Simulation summary

With HSE06, we obtain for Cu₂LaNbTa in I4̄m2 (using the LaTaNbIr₂ cell parameters) a DOS near EF (about ±0.2 eV) of 0.986 states/eV per atom. With PBEsol, we obtain for Au₄KNb₂S₈Tl in Pm an average electron effective mass of 0.61 m_0. With PBEsol, we obtain for ZrTiGe2Te2 in P4mm (remark: without LO-TO splitting) a maximum zone-center phonon frequency (no LO-TO splitting) of 270 1/cm. With PET-MAD-S 1.6 (machine-learned potential), we obtain for CdSSeSn in P6̄m2 (remark: without LO-TO splitting) a maximum zone-center phonon frequency (no LO-TO splitting) of 234 1/cm. With r2SCAN, we obtain for Mo₄TaW₃ in Pmmm (under biaxial strain of +0.75% in the (100) plane) a DOS near EF (about ±0.2 eV) of 0.498 states/eV per atom and a mean in-plane stress (negative in compression) of 4.097 GPa. With DD-r²SCANH, we obtain for Li₂Se₂Sr in P3̄m1 a calculated VBM–CBM gap of 4.5 eV. Calculations on Br₅Fr₂Na₃ in C2/m with r2SCAN yield a mean bond length at the Br site for 2-fold coordination of 2.939 angstrom. With HSE06, we obtain for Ni₃Sn₄ in C2/m (remark: without LO-TO splitting) a maximum zone-center phonon frequency (no LO-TO splitting) of 245 1/cm. Calculations on ordered KNa₀.₅Li₀.₅S in P4̄m2 with PBEsol yield an E_f of -1.2 eV atom⁻¹. With r2SCAN, we obtain for Ac₃Cs₂KTe₆ in C2/m a volume per atom of 45 Å³ per atom. With PBEsol, we obtain for Ni2Fe3 in Immm a longitudinal sound velocity vl (polycrystalline) of 5.922 km s⁻¹, a S-wave velocity of the polycrystalline material of 3.167 km s⁻¹ and a Debye temperature (elastic) of 475.6 K. With MACE-MPA-0 (machine-learned potential), we obtain for Cd₂CuGaO₄ in I4̄2m (remark: without LO-TO splitting) a maximum zone-center phonon frequency (no LO-TO splitting) of 568 1/cm. Calculations on LaIBr2 in Cmc21 with rev-vdW-DF2 yield a directional harmonic mean hole mass ⟨1/mh*⟩⁻¹ of 0.774 m_0, an arithmetic mean of the Voigt and Reuss shear moduli of 11.44 GPa, a modulus of elasticity (Hill average) of 29.11 GPa, a highest zone-center phonon frequency of the computed cell of 165.8 1/cm, a LaI₃–LaBr₃ mixing energy (Cmcm endmembers as reference) of 9.168 meV per atom and a νH of 0.273. Calculations on AlB₃N₄ in P4̄m2 (uniaxial [110] strain of +3%, laterally clamped) with PBEsol yield a ΔE vs. the undeformed cell of 9.899 meV per atom and a uniaxial tensile stress (negative in compression) of 16.40 GPa. Calculations on Bi₃Cd₂Li₄Mg₂Sb in Fmm2 with PBEsol yield a S-wave velocity of the polycrystalline material of 1.917 km s⁻¹ and a Debye temperature (elastic) of 215.6 K. Calculations on R-niobia (-1% strain applied along the [010] axis) with PBEsol yield a ΔE vs. the undeformed cell of 1.015 meV per atom and a uniaxial tensile stress (negative in compression) of -2.280 GPa. With vdW-DF-cx, we obtain for O₄Rb₄Ru in C2/m (+1.12% shear deformation between [100] and [010]) a net magnetization of 0.2 μ_B/atom. Calculations on Ir₂RuSi₂ in P3̄m1 with WC yield a DOS near EF (about ±0.2 eV) of 0.549 states/eV per atom. Calculations on Ge₇S₅SeTe in R3m with HSE06 yield a volume per atom of 22 Å³ per atom. Calculations on SnGe5P6 in Cm with r²SCAN+D3(BJ) yield a volume per atom of 22 Å³ per atom. With LDA, we obtain for B₃Ba₄LiN₆ in Im3̄m (remark: without LO-TO splitting) a maximum zone-center phonon frequency (no LO-TO splitting) of 1657 1/cm. Calculations on ordered WSe₁.₂₅S₀.₂₅Te₀.₅ in P1 with rVV10 (remark: doubtful: it relaxed to a cell whose proportions differ from the given one's by over 8%) yield a B0 of 48 GPa. Calculations on ordered SnHg₂Se₂.₅Te₀.₅ in P3m1 with r2SCAN yield an E_f of -0.2 eV atom⁻¹. Calculations on Ni₂Si₂Ta in I4/mmm with AM05 yield a DOS near EF (about ±0.2 eV) of 0.490 states/eV per atom. With PET-OMAD-S (machine-learned potential), we obtain for CGe₃Si₆Sn₂ in C2 a S-wave velocity of the polycrystalline material of 3.285 km s⁻¹ and a Debye temperature (elastic) of 397.9 K. With PET-OMAD-S (machine-learned potential), we obtain for silicon disulfide in Pna2₁ (remark: without LO-TO splitting) a maximum zone-center phonon frequency (no LO-TO splitting) of 560 1/cm. In the lab, SiS2 (bulk chain structure of edge-sharing tetrahedra, Ibam) shows a highest zone-centre phonon of 630 cm⁻¹ (Raman). With HSE06, we obtain for Cu₂NiO₄Si in P2/m (-0.8% strain applied along the [001] axis) a frequency of the lowest Γ-point optical mode (negative values denote imaginary frequencies) of 107.6 1/cm. Calculations on ordered Sc₀.₂₅In₀.₂₅Al₀.₅N in R3̄m (under biaxial strain of -1.2% in the (0001) plane) with HSE06 yield a calculated VBM–CBM gap of 2.7 eV. With optPBE-vdW, we obtain for AgPdY₂ in P4/mmm an E_f of -0.6 eV atom⁻¹. With PBEsol, we obtain for B₂CSe in I4̄2d (remark: without LO-TO splitting) a maximum zone-center phonon frequency (no LO-TO splitting) of 984 1/cm. Calculations on Ag₂GaY₂ in Cmmm (using the Y₂Cu₂Ga cell parameters) with PBEsol yield a frequency of the lowest Γ-point optical mode (negative values denote imaginary frequencies) of 57.33 1/cm. Calculations on ordered Cd₀.₇₅Zn₀.₂₅Se in I4̄2m with PBEsol yield a volume per atom of 27 Å³ per atom.